Formula  Space group  System  measured  Functional  Remark  Result
rhombohedral ordered In0.4Ga0.2Al0.4As  R3m  (11-20) surface plane, film 8.3 angstroms in thickness  -  AM05  -  EA 3.83 eV
rhombohedral YKS2  R-3m  (11-20) surface plane, film 8.1 angstroms in thickness  -  DFT-PBE  -  EA 2.18 eV
G-phase Ni16Ti6Ge7  -  -  -  DFT-r2SCAN  doubtful: it includes the strain energy of another functional's geometry  formation enthalpy -0.50 eV/atom
rhombohedral ordered ZnS0.8Se0.2  R3m  chlorine-for-sulfur substitution (Cl_S) (site 2 of 4), 25% Cl substitution  -  DFT-PBEsol  -  lattice parameter a 3.837 Å; unit-cell edge length c 49.67 Å; mean distance between the dopant and its 4 nearest neighbours 2.625 Å; change in average atomic volume 6.258 %
Al2GaAs3  -  (010) film, around 12 Å thick, {110} surface in the parent cubic setting, substitutional Sb on the outermost As sites  -  DFT-PBE  -  ionisation energy 4.57 eV
monoclinic Si2CO6  C2  boron-for-carbon substitution (B_C), 16.7% B substitution  -  DFT-PBEsol  -  lattice parameter a 7.616 Å; lattice parameter b 4.852 Å; unit-cell edge length c 5.091 Å; mean distance between the dopant and its 4 nearest neighbours 1.452 Å; change in average atomic volume 1.228 %
HfSn2  P6222  (0001) surface, 5.1 Å film  -  DFT-r2SCAN  -  DOS within ~0.2 eV of EF 0.735 states/eV per atom
trigonal AlGa2SbAs2  P3m1  (11-20) surface plane, film 6.2 angstroms in thickness  -  SevenNet-0 (machine-learned potential)  -  γ_surf 0.46 J m⁻²
GaS  R3m  sheet, 3 layers  GaS (P63/mmc): ionisation energy = 6.5 eV (ultraviolet photoemission in ultrahigh vacuum)  PBE+D3(BJ)  -  ionisation energy 5.74 eV
hexagonal Sc3Lu5Te  P-62m  -  -  DFT-r2SCAN  -  DOS within ~0.4 eV of EF 0.933 states/eV per atom; energy relative to the composition-weighted average of Lu8Te and Sc8Te in their P-62m forms 21.65 meV/atom
beta-Ti3Au  Pm-3n  Cu substituting for Au, 1 in 8  -  DFT (LDA)  -  DOS within ~0.4 eV of EF 1.187 states/eV per atom
rhombohedral BiTlTe2  R-3m  zinc-for-thallium substitution (Zn_Tl), substituted fraction x = 1/7  -  DFT-HSE06  -  calculated widest band gap in the vicinity of the Fermi level 0.281 eV; calculated energy of the lowest unoccupied state relative to the highest occupied state 0.000 eV; largest on-site spin moment 0.186 Bohr magnetons
monoclinic PtSn2S2Se4  Cm  -  -  PET-OMAD-S+D3(BJ) (machine-learned potential)  -  bulk modulus B 55 GPa
rhombohedral ordered Sn0.25Si0.25Ge0.5  R3m  -  -  PET-OMat-S (machine-learned potential)  -  formation enthalpy 0.09 eV/atom
monoclinic ordered Mg0.5Zn0.5SiN2  Pc  neutral nitrogen vacancy defect (Vac_N) (site 4 of 4), 32-atom supercell  -  DFT-PBE  -  net spin magnetisation per cell 0.999 Bohr magnetons; largest on-site spin moment 0.159 Bohr magnetons
SnSi2  I-4m2  (100) surface, 8.3 Å film, hydrogen-capped  -  DFT (LDA)  -  EA 3.79 eV
hexagonal MnK6O4  P6_3mc  -  -  DFT-PBEsol  -  lattice parameter a 8.488 Å; unit-cell edge length c 6.531 Å
orthorhombic BeCd3S2Se2  Cmm2  neutral interstitial fluorine atom (F_i), 32-atom supercell  -  DFT-r2SCAN  -  calculated widest band gap in the vicinity of the Fermi level 1.719 eV; calculated energy of the lowest unoccupied state relative to the highest occupied state 0.000 eV
AgCu6  C2/m  (001) surface, 17.2 Å film  -  DFT-PBEsol  -  γ_surf 2.00 J m⁻²
hexagonal In2Sr  P6_3/mmc  (10-11) surface plane, film 7.6 angstroms in thickness  -  DFT-PBEsol  -  ⟨dNN⟩ 3.093 Å; film thickness measured between the outermost atomic centers 6.113 Å; minimum distance between any two atoms 2.927 Å
trigonal TiSSe  P-3m1  neutral titanium vacancy defect (Vac_Ti) (next to 6 S), pure-element reservoirs, 24-atom supercell  -  DFT (LDA)  doubtful: it includes the strain energy of another functional's geometry  formation energy 7.42 eV
rock-salt PbSe  Fm-3m  (110) surface, 11.0 Å film  bulk PbSe (cubic, Fm-3m): band gap = 0.28 eV  DFT-HSE06  -  calculated electronic band gap 0.54 eV
hexagonal NbMoTe4  P-6m2  iron-for-molybdenum substitution (Fe_Mo), substituted fraction x = 1/4  -  MACE-MPA-0 (machine-learned potential)  doubtful: it includes the strain energy of another functional's geometry  substitution energy E_sub 1.49 eV
rhombohedral ordered Cd0.5Hg0.5S  R3m  -  -  Stillinger-Weber (force field)  -  volume per atom 25.0 A^3/atom
orthorhombic ordered PTa0.5Nb0.5O4  Immm  -  -  RPBE  doubtful: it includes the strain energy of another functional's geometry  energy relative to the composition-weighted average of PTaO4 and PNbO4 in their Cmmm forms -5.363 meV/atom
orthorhombic Re2YSiC  Cmcm  -  -  PW91  doubtful: it includes the strain energy of another functional's geometry  formation enthalpy -0.50 eV/atom
trigonal ordered In0.5Ga0.5S  P-3m1  sheet, 1-layer slab  -  PBE+D3(BJ)  -  cleaving energy 0.29 J m⁻²
trigonal ordered InP0.5As0.5  P3m1  (11-20) surface plane, film 6.3 angstroms in thickness  -  HSE06@PBE  -  ionisation energy 5.70 eV
Cd3Ca  -  (111) film, ca. 13 Å thick, outermost calcium exchanged for yttrium  -  DFT-PBEsol  doubtful  DOS within ~0.2 eV of EF 0.628 states/eV per atom
tetragonal NbVO4  I-4m2  (100) surface plane, film 5.8 angstroms in thickness  -  DFT-PBEsol  doubtful: it includes the strain energy of another functional's geometry  γ_surf 0.85 J m⁻²
orthorhombic ZrO2  Pnma  (010) surface plane, film 8.0 angstroms in thickness  ZrO2 (monoclinic, P21/c): mean surface energy = 3.4 J/m² (surface enthalpy, anhydrous surface, averaged over facets, calorimetry on nanoparticles)  DFT-PBEsol  -  γ_surf 0.61 J m⁻²
scheelite-type NaO4I  -  (001) surface plane, film 11.7 angstroms in thickness  -  SCAN  doubtful: it includes the strain energy of another functional's geometry  γ_surf 0.27 J m⁻²